DFT results

| Formula | Space group | System | Method | Remark | Result | lab value |
|---|---|---|---|---|---|---|
| trigonal Ga$_2$InAs$_2$Sb | P3m1 | - | PBE+D3(BJ) | doubtful | shear modulus (Hill average) 28.19 GPa; Young's modulus (Hill average) 71.76 GPa; elastic constant C11 93.13 GPa; elastic constant C12 33.21 GPa; elastic constant C13 27.69 GPa; elastic constant C33 111.2 GPa | - |
| YPbPI2 | P-6m2 | at 6 GPa | DFT-r2SCAN | - | theoretical band gap 0.00 eV | - |
| Cr2PCl | P-4m2 | - | DFT-PBE | - | net magnetic moment 2.00 μB per atom | - |
| CsWN2F | P4/mmm | - | DFT-PBEsol | - | density of states within about 0.2 eV of the Fermi level 0.366 states/eV per atom | - |
| trigonal VHf$_3$S$_8$ | P$\bar{3}$m1 | under biaxial strain of -1% in the (0001) plane | rVV10 | - | net magnetic moment 0.08 μB per atom | - |
| hexagonal carborundum | P$\bar{6}$m2 | uniaxial [1$\bar{1}$00] strain of -2% | rev-vdW-DF2 | - | lowest optical phonon at the zone centre (negative if imaginary) 59.74 cm⁻¹ | - |
| BiSbTe$_3$ | - | atomically thin sheet, +3% in-plane biaxial strain | PBE+D3(BJ) | - | theoretical smallest direct gap 0.938 eV | - |
| rhombohedral ScLiS$_2$ | R$\bar{3}$m | - | PBE+D3(BJ)-ATM | without LO-TO splitting | highest zone-center phonon frequency 370 cm⁻¹ | - |
| cubic inverse perovskite Ca$_3$GeO | - | - | DFT-PBEsol | - | volume 20.4 Å³ per atom | volume = 21.14 Å³/atom (diffraction) |
| orthorhombic NbScCa$_2$O$_6$ | Pmm2 | - | MACE-MPA-0 (machine-learned potential) | - | volume 13.9 Å³ per atom | - |
| CdZn4SSe4 | Imm2 | - | DFT-PBEsol | - | volume 22.8 Å³ per atom | - |
| monoclinic WTeMo$_2$O$_{12}$ | Cm | under biaxial strain of -0.5% in the (001) plane | DFT-PBEsol | - | lattice constant a 10.64 Å; lattice constant b 10.64 Å; lattice constant c 3.878 Å; density 5.262 g/cm³; mean distance to the nearest neighbour 1.815 Å; shortest distance from W to its first shell of neighbours 1.786 Å | - |
| Sc$_2$Se$_2$Te | - | atomically thin sheet | DFT-r2SCAN | - | theoretical smallest direct gap 1.388 eV | - |
| orthorhombic Si$_2$Sb$_2$O | Cmc2$_1$ | - | DFT-PBEsol | - | density 4.503 g/cm³; mean distance to the nearest neighbour 2.045 Å; lattice constant a 11.14 Å; lattice constant b 6.530 Å; lattice constant c 6.399 Å; mean distance from the Sb site to its 3 nearest neighbours 2.608 Å | - |
| V2O5 | Pmm2 | - | DFT-PBEsol | - | density 4.134 g/cm³; mean distance to the nearest neighbour 1.745 Å; lattice constant a 3.544 Å; lattice constant b 6.962 Å; lattice constant c 5.921 Å; mean distance from the V site to its first shell of neighbours 1.892 Å | V2O5 (Pmmn): density = 3.36 g/cm³ (293 K) |
| Na5Cl4Br | I4/mmm | - | DFT-PBEsol | doubtful | hole mass (harmonic mean over directions) 1.476 m_e | - |